{"compound": "SnSi3C4", "space_group": "P-43m", "system": "+1.6% uniaxial strain along [111]", "method": "DFT-PBE", "volume [Å³/atom]": 12}
{"compound": "silver telluride AgTe3", "space_group": "R3m, #160", "method": "PET-MAD-S 1.6 (machine-learned potential)", "volume [Å³/atom]": 28, "observed": "volume 28.44 Å³/atom (diffraction)"}
{"compound": "tin molybdenum sulfide SnMoS4", "space_group": "P-6m2, #187", "system": "+0.75% biaxial strain in the (0001) plane", "method": "PET-MAD-S 1.6+D3(BJ) (machine-learned potential)", "volume [Å³/atom]": 20}
{"compound": "gold lead tin sulfide Au2PbSnS5", "space_group": "P3m1, #156", "method": "vdW-DF-cx", "volume [Å³/atom]": 21}
{"compound": "hafnium titanium vanadium oxide HfTiV2O8", "space_group": "Cmm2, #35", "system": "-1.2% uniaxial strain along [100]", "method": "MACE-MPA-0 (machine-learned potential)", "volume [Å³/atom]": 11}
{"compound": "indium gallium bismuth iodide InGaBiI", "space_group": "P6_3mc, #186", "method": "PBE+D3(BJ)", "volume [Å³/atom]": 36}
{"compound": "Al6P5As", "space_group": "P3m1, #156", "method": "GFN1-xTB (tight binding)", "volume [Å³/atom]": 21}
{"compound": "Sn2HfTiO6", "space_group": "Pmm2", "method": "DFT-PBE", "volume [Å³/atom]": 14}
{"compound": "barium strontium hafnium oxide BaSrHf2O6", "space_group": "P4/mmm, #123", "method": "r²SCAN+rVV10", "volume [Å³/atom]": 14}
{"compound": "L10 TiGa", "method": "PET-OMat-S (machine-learned potential)", "volume [Å³/atom]": 16}
{"compound": "wurtzite ZnS", "space_group": "P63mc", "system": "+0.75% biaxial strain in the (10-10) plane", "method": "DFT-PBEsol", "volume [Å³/atom]": 19, "observed": "unstrained ZnS (P63mc): volume 19.81 Å³/atom (diffraction)"}
{"compound": "orthorhombic PtSi", "space_group": "Pnma", "method": "DFT-PBE", "volume [Å³/atom]": 15, "observed": "volume 14.79 Å³/atom (diffraction)"}
{"compound": "Zr2Ti3N5", "space_group": "R-3m", "system": "-1.5% biaxial strain in the (0001) plane", "method": "DFT-PBEsol", "volume [Å³/atom]": 10}
{"compound": "Heusler TaRu2Al", "space_group": "Fm-3m", "method": "DFT-r2SCAN", "volume [Å³/atom]": 15}
{"compound": "Cd4SSeTe2", "space_group": "R3m, #160", "system": "+4.5% biaxial strain in the (0001) plane", "method": "DFT-PBE", "volume [Å³/atom]": 34}
{"compound": "ordered AlP0.5As0.5", "space_group": "P3m1, #156", "method": "DFT-PBE", "volume [Å³/atom]": 22}
{"compound": "silica (SiO2)", "space_group": "P2_13, #198", "method": "BKS (force field)", "volume [Å³/atom]": 14, "observed": "volume 15.29 Å³/atom (diffraction)"}
{"compound": "FeB-type YNi", "space_group": "Pnma", "system": "+0.8% biaxial strain in the (001) plane", "method": "DFT-PBEsol", "volume [Å³/atom]": 19, "observed": "unstrained YNi (Pnma): volume 20.34 Å³/atom (diffraction)"}
{"compound": "CdMg3S2Se2", "space_group": "P3m1", "method": "DFT-PBE", "volume [Å³/atom]": 26}
{"compound": "ordered Ta0.2Nb0.8N", "space_group": "P-6m2, #187", "system": "-1.2% biaxial strain in the (11-20) plane", "method": "MACE-MPA-0 (machine-learned potential)", "volume [Å³/atom]": 11}
{"compound": "ZrSiC2", "space_group": "P3m1", "method": "DFT-PBE", "volume [Å³/atom]": 13}
{"compound": "Cu", "space_group": "Fm-3m", "method": "DFT-PBE", "volume [Å³/atom]": 12, "observed": "volume 11.81 Å³/atom (diffraction)"}
{"compound": "CuGaAsBr", "space_group": "I2_12_12_1, #24", "method": "DFT-PBE", "volume [Å³/atom]": 25}
{"compound": "Pt3LiPd", "space_group": "P2/m", "method": "PET-OMat-S (machine-learned potential)", "volume [Å³/atom]": 15}